First-principles data

With r2SCAN, we obtain for NaSr2SiI in P4mm (remark: without LO-TO splitting) a top optical phonon of 276 cm⁻¹.

With PBEsol, we obtain for hexagonal cadmium(II) telluride (remark: without LO-TO splitting) a top optical phonon of 145 cm⁻¹. As measured, CdTe (F-43m) has a highest zone-centre phonon of 141 cm⁻¹ (Raman scattering).